Computed values

Formula & Symmetry & Case & Functional & Remark & Highest-frequency Γ mode without LO–TO splitting [cm⁻¹] & experimental value \\
\hline
IrCu3 & Pmmm & - & PET-OMAD-S (machine-learned potential) & without LO-TO splitting & 235 & - \\
In₂Ga₂AlAs₅ & I4̄m2 & - & DFT (PBEsol) & without LO-TO splitting & 359 & - \\
Nb2VAu2 & I4/mmm & - & DFT (PBEsol) & without LO-TO splitting & 274 & - \\
Pt₂Au₃ & R3̄m & - & DFT (r2SCAN) & without LO-TO splitting & 159 & - \\
Ba₂H₃Br & P3̄m1 & - & r²SCAN+D4 & without LO-TO splitting & 912 & - \\
Pb₃CdS₂Se₂ & R3m & ε = -4.5% along [112̄0], all other strain components zero & DFT (r2SCAN) & without LO-TO splitting & 252 & - \\
ZrNI & P4/nmm & - & r²SCAN+D3(BJ) & without LO-TO splitting & 671 & - \\
V₂WIn & P4/mmm & - & DFT (r2SCAN) & without LO-TO splitting & 278 & - \\
Zr₂Fe₂Al & Immm & [100] axis strained uniaxially by +3% & SevenNet-l3i5 (machine-learned potential) & without LO-TO splitting & 297 & - \\
HfTiN₂O & I4mm & -1.6% biaxial strain parallel to (110) & DFT (PBEsol) & without LO-TO splitting & 854 & - \\
Ta₄Nb₃ & P6/mmm & -1.2% biaxial strain parallel to (0001) & hybrid DFT (HSE06) & without LO-TO splitting & 335 & - \\
ilmenite NiTiO3 & R-3 & - & DFT (r2SCAN) & not the ground state; without LO-TO splitting & 696 & highest zone-centre phonon 705 cm⁻¹ (powder, Raman spectroscopy) \\
AuSn₂ & Pnnm & +4.5% biaxial strain parallel to (010) & PET-OMat-S (machine-learned potential) & doubtful: it relaxed to a cell whose proportions differ from the given one's by over 8%; without LO-TO splitting & 138 & - \\
LaYCuZn & F-43m & - & DFT (PBEsol) & without LO-TO splitting & 135 & - \\
CaLaAuCu & Amm2 & fixed CaLaPdCu cell & DFT (PBEsol) & without LO-TO splitting & 190 & - \\
3R-NbSe₂ & - & +1% (0001) biaxial strain, out-of-plane dimension fixed & GFN1-xTB (tight binding) & doubtful: it relaxed to a cell whose proportions differ from the given one's by over 8%; without LO-TO splitting & 257 & - \\